Computed values

With PET-OMat-S (machine-learned potential), we obtain for TaPO5 (space group C2/m, no. 12) a volume of 13 Å³/atom. As measured, TaPO5 (P21/c) has a volume of 14.08 Å³/atom (diffraction).

Calculations on KNaBiNbO6 (space group F-43m) with DFT-PBEsol yield a volume of 13 Å³/atom.

With PET-OMAD-S (machine-learned potential), we obtain for WHfO4 (space group P21, no. 4) a volume of 11 Å³/atom.

With DFT-PBEsol, we obtain for Zn3MgS2Se2 (space group Fmm2, no. 42) a volume of 22 Å³/atom.

With DFT-PBEsol, we obtain for W a volume of 16 Å³/atom. When it is measured, the volume is 15.85 Å³/atom (diffraction).

Calculations on Al8AgCuNi6 (space group Cmmm, no. 65) with DFT (LDA) yield a volume of 12 Å³/atom.

With PBE+D3(BJ), we obtain for ordered Zr0.5Ti0.5Te2 (space group P2/m, no. 10) a volume of 27 Å³/atom.

Calculations on Ti2ZrHfO8 (space group C222, no. 21) with DFT-PBE yield a volume of 13 Å³/atom.

Calculations on zinc-blende MgTe with PET-OMAD-S+D3(BJ) (machine-learned potential) yield a volume of 32 Å³/atom. In experiments on MgTe (P63mc), the volume is 33.00 Å³/atom (diffraction).

Calculations on VNb4Ta3C8 (space group Cm, no. 8) with MACE-MPA-0 (machine-learned potential) yield a volume of 11 Å³/atom.

Calculations on Cd3ZnMg2O6 (space group Cm, no. 8) with MACE-MPA-0 (machine-learned potential) yield a volume of 14 Å³/atom.

With PET-MAD-S 1.6 (machine-learned potential), we obtain for HfB2 (space group Cmmm, no. 65) a volume of 10 Å³/atom. Measurements on HfB2 (P6/mmm) find a volume of 9.90 Å³/atom (diffraction).

Calculations on Y4SeSTe4 (space group Imm2, no. 44) with MACE-MPA-0 (machine-learned potential) yield a volume of 36 Å³/atom.

With DFT (LDA), we obtain for CuAu-ordered Ga0.5Al0.5As (space group P-4m2, no. 115) a volume of 22 Å³/atom.

Calculations on ordered W0.5Mo0.5N (space group Pmm2, no. 25) with PET-OMAD-S (machine-learned potential) yield a volume of 10 Å³/atom.

With DFT-PBEsol, we obtain for AlGa2As3 (space group Cm, no. 8) a volume of 23 Å³/atom.

With DFT-PBE, we obtain for Ni4SiGeO8 (space group F-43m, no. 216) a volume of 10 Å³/atom.

Calculations on Ta2NaKO6 (space group Pmm2, no. 25) with SevenNet-l3i5 (machine-learned potential) yield a volume of 13 Å³/atom.

With PET-OMat-S (machine-learned potential), we obtain for CuCo (space group P-6m2, no. 187) a volume of 11 Å³/atom.

Calculations on 3R-CaGe2 with PET-OMat-S (machine-learned potential) yield a volume of 25 Å³/atom.

With PET-MAD-S 1.6 (machine-learned potential), we obtain for alpha-WP2 a volume of 15 Å³/atom. Experimentally, it has a volume of 14.60 Å³/atom (diffraction).

Calculations on L21 InAu2Lu with DFT-PBE yield a volume of 21 Å³/atom. In the lab, it shows a volume of 19.84 Å³/atom (diffraction).

With PET-OMat-S (machine-learned potential), we obtain for Al3ScGaInN6 (space group Cm, no. 8) a volume of 12 Å³/atom.

With DFT-r2SCAN, we obtain for SnSi2O6 (space group C222, no. 21) a volume of 16 Å³/atom.

Calculations on NiAl (space group C2/m, no. 12) with MACE-MPA-0 (machine-learned potential) yield a volume of 12 Å³/atom. In the lab, NiAl (Pm-3m) shows a volume of 11.96 Å³/atom (diffraction).

Calculations on ordered CdSe0.8S0.2 (space group F222, no. 22) with DFT-PBE yield a volume of 29 Å³/atom.

With DFT-PBEsol, we obtain for CuAu-ordered InGaP2 (space group P-4m2) a volume of 23 Å³/atom.

With SevenNet-l3i5 (machine-learned potential), we obtain for B3AlN4 (space group P3m1, no. 156) a volume of 7 Å³/atom.

Calculations on BiNa3 (space group Fm-3m, no. 225) with DFT-PBEsol yield a volume of 27 Å³/atom.

With DFT-PBEsol, we obtain for ordered SnAs0.75P0.25 (space group Pm-3m, no. 221) a volume of 23 Å³/atom.

Calculations on In4TeSSe2 (space group Cm) with PBE+D3(BJ) yield a volume of 30 Å³/atom.

With DFT-PBE, we obtain for Si2As3PO14 (space group P1, no. 1) a volume of 11 Å³/atom.